Simulation summary

Cd4P6ICl [#5]
functional: PBE
static dielectric constant: 16.9

WTiSi4 [#22]
functional: vdW-DF2
remark: doubtful: it includes the strain energy of another functional's geometry
formation energy per atom: 0.02 eV atom⁻¹

FeTeS [#14], (0 1 0) slab, 5.9 Å film
functional: BLYP
remark: doubtful
EA: 4.08 eV

monoclinic KO3Cl, (0 1 0) slab, 11.2 Å film
functional: HSE06@PBE
theoretical bandgap energy: 6.90 eV
measured: bulk KO3Cl (P21/m): band gap 8.0 eV (reflection and photoemission yield spectra)

CdZnSnO4 [Imma], neutral Cd-on-Zn antisite, 28-atom cell
functional: PBEsol
average displacement of first-nearest-neighbor atoms away from the defect site: 0.132 Å
maximum change in position of a host atom: 0.146 Å

PdFe [#166], (11-20) slab, 5.3 Å film
functional: PET-OMat-S (machine-learned potential)
γ_surf: 1.73 J m-2

Ag3Br2I [I4/mmm], (110) surface, 8.7 Å film
functional: PBEsol
γ_surf: 0.17 J m-2

WTiC [#156], (11-20) slab, 6.0 Å film
functional: PBEsol
work function φ: 3.72 eV

NiCoSi4 [#123], (1 0 1) slab, 9.2 Å film
functional: PBEsol
γ_surf: 1.50 J m-2

CdPbTe2, neutral Te-on-Cd antisite defect (Te_Cd) in a sheet, 36-atom cell
functional: PBE
remark: doubtful: the moment doesn't fit the electron count, so bands are partly filled on this k-mesh
total spin magnetic moment of the cell: 0.993 μ_B
highest spin moment of any atom: 0.107 μ_B

Cu2AgNi [#11]
functional: PBE
DOS within ~0.2 eV of EF: 0.526 states/eV per atom

WSeTe [#164], 2D sheet, 2 layers
functional: r²SCAN+D3(BJ)
theoretical bandgap energy: 0.83 eV

Ni2Pt [#10]
functional: PBEsol
formation energy per atom: -0.05 eV atom⁻¹

Zn4MgSSe4 [#160]
functional: PBE
theoretical bandgap energy: 1.35 eV

AlIn4As2Sb3 [#8], neutral In vacancy defect (Vac_In) (site 3 of 4), 30-atom cell
functional: PBEsol
remark: doubtful: the moment doesn't fit the electron count, so bands are partly filled on this k-mesh
total spin magnetic moment of the cell: 0.552 μ_B
highest spin moment of any atom: 0.060 μ_B

CaLi2SiO4 [#121], (1 0 0) slab, 10.1 Å film
functional: LDA
remark: doubtful: the cell may not be fully relaxed
EA: 3.23 eV